{"formula": "Rb3NbTeS3", "sg": "P1", "xc": "r2SCAN+rVV10 for the defects, against the other code's G0W0 band edges", "n-type doping limit below G0W0's conduction-band bottom [eV]": 0.36}
{"formula": "ThFe2SiC", "sg": "Cmcm", "xc": "DFT (r2SCAN)", "energy of formation [eV per atom]": -0.4}
{"formula": "VCaTlO4", "sg": "Pnma", "xc": "DFT (r2SCAN)", "net moment [μB per atom]": 0.0}
{"formula": "AuLi5O4", "sg": "C2/m", "xc": "PBE0", "net moment [μB per atom]": 0.0}
{"formula": "Ga3SbO6F2", "sg": "Cmmm", "xc": "G0W0 with spin-orbit coupling", "computed band gap [eV]": 4.2}
{"formula": "Cd6Cu11AgGe5PoTe24", "sg": "P1", "xc": "HSEsol", "density [g/cm³]": 6.18, "energy above competing phases [meV/atom]": 20}
{"formula": "NdBN3H3", "sg": "P63/m", "xc": "DFT (r2SCAN)", "energy of formation [eV per atom]": -0.9}
{"formula": "RhBiO3", "sg": "Cmcm", "xc": "hybrid DFT (HSE06)", "computed least direct gap [eV]": 2.32, "computed band gap with spin-orbit coupling [eV]": 1.95, "density [g/cm³]": 9.91, "energy above competing phases [meV/atom]": 1, "measured": "RhBiO3 (Pnma): band gap 1.3 eV (powder, diffuse reflectance)"}